{"formula": "Ba2HfSnO6", "sg": "P4/mmm", "xc": "r2SCAN meta-GGA", "formation energy from the elements [eV atom⁻¹]": -3.07}
{"formula": "Rb3PdH5", "sg": "P4/mbm, #127", "xc": "r2SCAN meta-GGA", "mass density [g/cm^3]": 3.40, "ΔE vs. competing phases [meV atom⁻¹]": -1, "cohesive energy [eV atom⁻¹]": 2.33}
{"formula": "NH4PCl4", "sg": "P-1, #2", "xc": "r2SCAN+D4", "mass density [g/cm^3]": 1.88}
{"formula": "UPtAs", "sg": "P63/mmc, #194", "xc": "r2SCAN meta-GGA", "mass density [g/cm^3]": 13.39, "ΔE vs. competing phases [meV atom⁻¹]": 8, "density of states at the Fermi level [per eV per atom]": 0.86}
{"formula": "Na2SrP4O12", "sg": "C2, #5", "xc": "HSE06 hybrid DFT", "calculated smallest direct gap [eV]": 7.09, "mass density [g/cm^3]": 2.52, "ΔE vs. competing phases [meV atom⁻¹]": 28}
{"formula": "Be2PdS3", "sg": "P-4m2, #115", "xc": "r2SCAN meta-GGA", "calculated Eg [eV]": 0.31}
{"formula": "2H delafossite AuAlO2", "xc": "HSE06 hybrid DFT", "calculated smallest direct gap [eV]": 2.64}
{"formula": "La2Co7O2S8", "sg": "P-4m2, #115", "xc": "r2SCAN meta-GGA", "formation energy from the elements [eV atom⁻¹]": -1.24}
{"formula": "Rb2Li8Be2O7", "sg": "P-1, #2", "xc": "a learned potential, on a structure that the potential relaxed and DFT didn't", "MLIP-relaxed volume (no DFT relaxation) [Å³ per atom]": 10.72, "formation energy from a machine-learning potential on its own relaxed structure without DFT relaxation [eV atom⁻¹]": -2.131, "energy relative to competing phases from a machine-learning potential, on a geometry optimized with the potential but not with DFT [meV atom⁻¹]": 69}
{"formula": "olivine-type magnesium thioaluminate", "xc": "HSEsol", "V/N [Å³ per atom]": 18.8, "measured": "volume = 19.10 Å³/atom (diffraction)"}
{"formula": "Pr3Zn11", "sg": "Immm, #71", "xc": "DFT (PBE)", "formation energy from the elements [eV atom⁻¹]": -0.18}
{"formula": "W9B4P4", "sg": "P-4m2, #115", "xc": "r2SCAN meta-GGA", "mass density [g/cm^3]": 14.11, "ΔE vs. competing phases [meV atom⁻¹]": 94, "cohesive energy [eV atom⁻¹]": 6.76, "density of states at the Fermi level [per eV per atom]": 0.44}
{"formula": "Mg3WN4", "sg": "P2/c", "xc": "r2SCAN meta-GGA", "formation energy from the elements [eV atom⁻¹]": -0.99}
{"formula": "rutile-type palladium difluoride", "xc": "PBE0", "calculated Eg [eV]": 4.00}
{"formula": "CuZn2GaTe4", "sg": "I-42m, #121", "xc": "r2SCANh", "calculated smallest direct gap [eV]": 1.74, "mass density [g/cm^3]": 5.77}
{"formula": "RbCu3O4", "sg": "P4/mmm", "case": "element: Cu", "xc": "PBEsol+U+V", "average linear-response Hubbard U [eV]": 10.28, "mean linear-response V (metal–ligand) [eV]": 1.20, "d-orbital contribution to the valence band maximum from PBEsol+U+V [%]": 10}
{"formula": "LiPdBe", "sg": "P4mm, #99", "xc": "r2SCAN meta-GGA", "total magnetic moment per atom [μ_B/atom]": 0.00}
{"formula": "Li2B2O3F2", "sg": "I-4, #82", "xc": "r2SCAN meta-GGA", "total magnetic moment per atom [μ_B/atom]": 0.00}
{"formula": "La2O2Te (lanthanum oxytelluride)", "sg": "I4/mmm, #139", "xc": "HSE06 hybrid DFT", "calculated Eg [eV]": 2.77}
{"formula": "ScTa2CoB4", "sg": "Immm, #71", "xc": "r2SCAN meta-GGA", "total magnetic moment per atom [μ_B/atom]": 0.02}
{"formula": "HgBr2 (mercury dibromide)", "sg": "C2/m, #12", "xc": "r2SCAN+rVV10", "mass density [g/cm^3]": 6.32, "cohesive energy [eV atom⁻¹]": 1.77, "measured": "HgBr2 (Cmc21): density = 6.053 g/cm³ (given as specific gravity), cohesive energy = 1.57 eV per atom (heats of formation)"}
{"formula": "ZrSnF6", "sg": "R-3, #148", "xc": "r2SCAN+U", "mass density [g/cm^3]": 3.25, "ΔE vs. competing phases [meV atom⁻¹]": 82, "measured": "ZrSnF6 (phase not stated): density = 4.21 g/cm³ (298 K)"}
{"formula": "ErVO4 (erbium vanadate)", "sg": "I41/a, #88", "xc": "DFT (PBE)", "bulk modulus [GPa]": 147, "measured": "bulk modulus = 146 GPa (single crystal, single-crystal XRD in helium)"}
{"formula": "Pd4O3Cl2", "sg": "I-4m2, #119", "xc": "r2SCAN+rVV10", "total magnetic moment per atom [μ_B/atom]": 0.00}
{"formula": "RuMo2Te4", "sg": "P-1, #2", "case": "spin polarization neglected", "xc": "r2SCAN+rVV10", "calculated smallest direct gap [eV]": 0.20}
{"formula": "Ruddlesden-Popper SrGd2Al2O7", "xc": "r2SCAN meta-GGA", "total magnetic moment per atom [μ_B/atom]": 0.00}
{"formula": "VOF", "sg": "P41212", "xc": "r2SCAN meta-GGA", "formation energy from the elements [eV atom⁻¹]": -2.94}
{"formula": "RbCr5Te6Se2", "sg": "C2/m, #12", "xc": "r2SCAN meta-GGA", "maximum magnetic moment on an individual atom [Bohr magnetons]": 3.11, "Js [T]": 0.47, "energy gain of the FM state over the most stable alternative spin configuration [meV per magnetic atom]": 7}
{"formula": "Rh3IrAl4", "sg": "I4/mmm, #139", "xc": "r2SCAN meta-GGA", "formation energy from the elements [eV atom⁻¹]": -1.14}
{"formula": "TlGaSe2 (thallium gallium selenide)", "sg": "I4/mcm, #140", "xc": "DFT (PBE)", "total magnetic moment per atom [μ_B/atom]": 0.00}
{"formula": "NeCoF3", "sg": "I4/mcm", "xc": "r2SCAN+U", "calculated Eg [eV]": 2.41}
{"formula": "BaMg2P2", "sg": "I4/mmm, #139", "xc": "r2SCAN+rVV10", "mass density [g/cm^3]": 3.45, "ΔE vs. competing phases [meV atom⁻¹]": 27, "cohesive energy [eV atom⁻¹]": 3.70}